Calculated properties

With PET-OMAD-S (machine-learned potential), we obtain for PVO4 [I4_1/a] an average volume per atom of 8.7 Å^3/atom. In the lab, PVO4 (Cmcm) shows a volume of 10.65 Å³/atom (diffraction).

With r2SCAN, we obtain for CrTiMoN3 [P3m1] (on the lattice of CrTiZrN3) a magnetic moment per atom of 0.48 μB/atom.

With WC, we obtain for SiGe [Pmma] ((100) plane strained biaxially by -1.2%) (remark: without LO-TO splitting) a maximum zone-center phonon frequency (no LO-TO splitting) of 493 1/cm. When Si0.5Ge0.5 (diamond-type random alloy, Fd-3m) is measured, the highest zone-centre phonon is 490 cm⁻¹ (film, 300 K, Raman scattering).

With PBEsol, we obtain for PbCdSSe [Pmm2] an average volume per atom of 31.3 Å^3/atom.

Calculations on ZrPtGe [F-43m] with PBE yield a C44 of 73.06 GPa, a Poisson's ratio (Hill) of 0.319, a longitudinal wave velocity of the polycrystalline aggregate of 4.742 km/s, a transverse acoustic velocity v_T in polycrystalline form of 2.445 km/s and a Θ_D (elastic) of 300.7 K.

Calculations on Au2In3Bi [R3m] with PET-OMAD-S (machine-learned potential) yield a C44 of 12.59 GPa.

Calculations on Sb [Pm-3m] (at 3 GPa) with LDA yield a Fermi-surface average of v_F of 16.24 10⁵ m/s.

With HSEsol, we obtain for D019 Ti3Ga [P63/mmc] (+1.5% uniaxial strain along [11-20], other dimensions held) a computed band-gap energy of 0.00 eV.

Calculations on Mn2CdZnO4 [P4/mmm] (with the lattice vectors of Mg2CdZnO4) with LDA yield a density of electronic states g(E) within roughly 0.2 eV on either side of the Fermi level of 0.234 states/eV per atom, a degree of spin polarisation around E_F of 47.24 % and a largest local magnetic moment (spin contribution) of 4.244 μB.

Calculations on Hf2ZrTiN4 [P2/m] ((001) plane strained biaxially by -2%) with optB88-vdW yield a density of electronic states g(E) within roughly 0.2 eV on either side of the Fermi level of 0.362 states/eV per atom.

Calculations on In3PAs2 [I-4m2] with PBEsol yield an average volume per atom of 27.3 Å^3/atom.

With PBEsol, we obtain for STO (SrTiO3) [P4mm] (at 6 GPa) (remark: doubtful) a shortest Ti–neighbor distance in the first coordination shell of 1.924 Å.

Calculations on In4PSb3 [Pmm2] ([001] axis strained uniaxially by +2.4%) with MACE-MPA-0 (machine-learned potential) yield an average volume per atom of 33.6 Å^3/atom.

With HSE06@PBE, we obtain for SnGeBi4Te8 [C2/m] a computed band-gap energy of 0.69 eV.

Calculations on RuFeAl2 [P4/mmm] (at 6 GPa) with PBE yield a density of electronic states g(E) within roughly 0.2 eV on either side of the Fermi level of 0.901 states/eV per atom, a Fermi-surface average of v_F of 3.606 10⁵ m/s, a degree of spin polarisation around E_F of -45.56 % and a largest local magnetic moment (spin contribution) of 0.787 μB.

With PBE+D3, we obtain for beta-indium monoselenide ((0001) plane strained biaxially by -4.5%) a computed band-gap energy of 1.08 eV. Measurements on unstrained InSe (P63/mmc) find a band gap of 1.27 eV (300 K, optical absorption).

Calculations on fluorite-type purple plague (at 1.5 GPa) with PBEsol yield a lattice parameter along the a axis of 5.976 Å, a D_calc of 7.809 g/cm3, an average distance from each atom to its closest neighbor of 2.588 Å, a shortest Au–neighbor distance in the first coordination shell of 2.588 Å, a maximum distance from Au to its first-shell neighbors of 2.588 Å and a ΔV/V of -1.260 %. In experiments on AuAl2 (fluorite type, Fm-3m) at ambient pressure, a = 6.01 Å. In experiments on AuAl2 (fcc, Fm-3m) at ambient pressure, the density is 7.71 g/cm³ (X-ray density from lattice constant).

With r2SCAN, we obtain for Hf2GeSiO8 [I-4] (remark: doubtful: the result may have an error that comes from the set-up or the analysis) a mean first-shell distance at the Hf site of 2.151 Å.

Calculations on HZO (HfZrO4) [R-3m] with PBEsol yield a lattice parameter along the a axis of 3.572 Å, a c of 17.50 Å, a D_calc of 8.598 g/cm3, an average distance from each atom to its closest neighbor of 2.182 Å, a shortest O–neighbor distance in the first coordination shell of 2.179 Å and a maximum distance from O to its first-shell neighbors of 2.197 Å.

Calculations on yavapaiite-type BaMoP2O8 ((001) plane strained biaxially by +1.6%) with PBEsol yield a lattice parameter along the a axis of 8.504 Å, a lattice parameter b of 5.352 Å, a c of 7.619 Å, a D_calc of 4.060 g/cm3, an average distance from each atom to its closest neighbor of 1.681 Å and a shortest O–neighbor distance in the first coordination shell of 1.518 Å. Experimentally, BaMoP2O8 (C2/m) has a = 8.211, b = 5.276, c = 7.816 Å (diffraction structure refinement, on the paper's own axes).

Calculations on TiGeN2O [Cm] (+3% shear, axes [001] and [010]) with r2SCAN yield an average distance from each atom to its closest neighbor of 1.802 Å, a shortest O–neighbor distance in the first coordination shell of 1.759 Å and a maximum distance from O to its first-shell neighbors of 1.820 Å.

With PBEsol, we obtain for BaGaBO3H2 [P6_3/m] an electron effective mass m* of 0.64 m0.

With PBE, we obtain for EuNi2As2 [I4/mmm] (remark: doubtful) a density of electronic states g(E) within roughly 0.2 eV on either side of the Fermi level of 0.944 states/eV per atom and a degree of spin polarisation around E_F of 47.51 %.

Calculations on Zn5SSe3Te [Imm2] ((001) plane strained biaxially by -1.5%) with Stillinger-Weber (force field) yield an average volume per atom of 23.2 Å^3/atom.